Computed values

- rhombohedral RuCoNi<sub>2</sub>Al<sub>4</sub> [No. 166], -0.8% biaxial strain in the (0001) plane: DFT (LDA) calculated VBM–CBM gap 0.00 eV
- Sr2TiRuO6 [P4/mmm]: DFT (LDA) D(E) averaged from about 0.2 eV below to about 0.2 eV above E<sub>F</sub> 0.346 states/eV per atom
- monoclinic Ni<sub>3</sub>Cu<sub>5</sub> [No. 8], +1.5% biaxial strain in the (001) plane: DFT (PBEsol) total energy per atom referenced to zero strain 3.442 meV per atom, mean in-plane stress (negative in compression) 3.379 GPa
- Cs2NaYCl6 [Fm-3m]: DFT (LDA) mean atomic volume 28.2 Å³/atom [experiment: volume = 30.97 Å³/atom (diffraction)]